HSEsol gives Au<sub>2</sub>Ag<sub>2</sub>Sn (C2/c, #15) a theoretical bandgap energy of 0.00 eV.

BLYP predicts that neutral interstitial calcium in Ca<sub>5</sub>P<sub>3</sub>H (P6<sub>3</sub>/mcm, #193) (36-atom cell) (remark: doubtful) has a net spin magnetic moment per cell of 0.000 Bohr magnetons.

DFT (LDA) predicts that Mg<sub>6</sub>Cd<sub>9</sub>BiSe<sub>14</sub> (Cm, #8) (remark: doubtful) has a largest local spin magnetic moment μ<sub>spin</sub> of 0.071 Bohr magnetons.

DFT-PBEsol gives ordered ScPt<sub>5</sub>Si<sub>0.5</sub>Ge<sub>0.5</sub> (I4/mmm, #139) an average volume per atom of 15.6 Å³ per atom.

SCAN+rVV10 gives a neutral chromium-on-hafnium antisite in ordered Hf<sub>0.5</sub>Ti<sub>0.5</sub>Cr<sub>2</sub> (F-43m, #216) (24-atom cell, from the pure elements) (remark: doubtful: it includes the strain energy of another functional's geometry) an E<sub>f</sub> of 1.88 eV.

WC gives ZnHg<sub>2</sub>In<sub>3</sub>P<sub>3</sub>S<sub>3</sub> (Cm, #8) a hole effective mass (harmonic mean over directions) of 0.154 mₑ.

r2SCAN+D3(BJ)-ATM gives the (101) ZrTiAg surface (P4/nmm, #129) (9.7 Å film) a theoretical bandgap energy of 0.00 eV.

DFT-HSE06 predicts that silver on the copper site in cesium copper tribromide (C222<sub>1</sub>, #20) (1 in 8) has a theoretical largest energy gap near the Fermi level of 3.280 eV and a theoretical highest occupied to lowest unoccupied eigenvalue gap of 0.668 eV. In the lab, undoped CsCuBr3 (orthorhombic, face-sharing octahedral dimers, C2221) shows a band gap of 1.8 eV (powder, 300 K, diffuse reflectance UV-Vis).

DFT-r2SCAN gives the (100) Sc<sub>2</sub>Ag<sub>2</sub>Al surface (Cmmm, #65) (8.8 Å film) a mean nearest-neighbour distance of 2.773 angstrom, an extent of the slab's atomic coordinates along the surface normal of 6.779 angstrom and a shortest interatomic distance d<sub>min</sub> of 2.710 angstrom.

SevenNet-0 (machine-learned potential) gives a neutral Sc vacancy in MgSc2ZrO (P4/mmm) (40-atom cell, from the pure elements) an E<sub>f</sub> of 1.63 eV.

DFT-PBEsol gives Sb<sub>4</sub>CuNiC<sub>2</sub>S<sub>4</sub> (Cm, #8) an average volume per atom of 18.3 Å³ per atom.

HSE06+D3(BJ) gives a neutral As vacancy (site 2 of 2) in AsSeS (P1) (36-atom cell, from the pure elements) (remark: doubtful: it includes the strain energy of another functional's geometry) an E<sub>f</sub> of 1.48 eV.